1. ThSc₃Zr₆Pt₇Au₃Pb₇Sn₃ in R3m: r²SCAN+rVV10 bulk modulus 124 GPa
2. Nb3WOs in R-3m: r2SCAN bulk modulus 248 GPa
3. Cs₂RbIn₂AlSe₆ in I4/mcm: r²SCAN+rVV10 bulk modulus 26 GPa
4. silicon dioxide in Ia3̄d: r2SCAN bulk modulus 101 GPa [lab value: SiO2 (rutile type, P42/mnm): bulk modulus 313 GPa (single crystal, single-crystal XRD compression)]
5. Hf₂ZrNi₂ in C2/m: r2SCAN bulk modulus 134 GPa
6. Ti₉Ga₄B₁₂ in P6̄m2: r2SCAN bulk modulus 184 GPa
7. MgZn2BeTe4 in Pc: r2SCAN bulk modulus 48 GPa
8. Ba₉Sc₂Hf₆O₂₃F₂ in I4̄m2: r2SCAN bulk modulus 148 GPa
9. NaLa2Th2Os in P-3m1: PBEsol bulk modulus 26 GPa
10. NaSnN in R3m: r²SCAN+rVV10 bulk modulus 61 GPa
11. LaNi₄B in P6/mmm: r2SCAN bulk modulus 155 GPa
12. Cd₂Al₂Te₅ in C2: r²SCAN+rVV10 bulk modulus 32 GPa
13. Sc₄CO₃ in I4/mmm: r2SCAN bulk modulus 186 GPa
14. (CO₂)(SO₂F₂) in P4₂cm: r²SCAN+rVV10 bulk modulus 10 GPa
15. Hf₃ZrTi₅ in P6̄2m: r2SCAN bulk modulus 102 GPa
16. Zr₂Nb₃AlGeSi₂ in P4₁: r2SCAN bulk modulus 166 GPa
17. Cs₁₆Li₁₆Co₇O₂₈(CO₄) in P1: r²SCAN+U bulk modulus 42 GPa
18. LiThSnP₃ in P3̄m1: r²SCAN+rVV10 bulk modulus 50 GPa
19. Be4TeSe3 in Pmn21: r²SCAN+rVV10 bulk modulus 75 GPa
20. Gd₄Sb₃ in I4̄3d: r²SCAN+rVV10 bulk modulus 69 GPa
21. VBO₄ in I4̄: r²SCAN+U bulk modulus 21 GPa
22. KLa₇Pt₂Rh₂Te₆ in P3̄m1: r²SCAN+D4 bulk modulus 58 GPa
23. CuNbMo₂S₆ in Pnma: r²SCAN+rVV10 bulk modulus 86 GPa
24. Zr14NbAg2Hg2Sn in P42/m: r²SCAN+rVV10 bulk modulus 115 GPa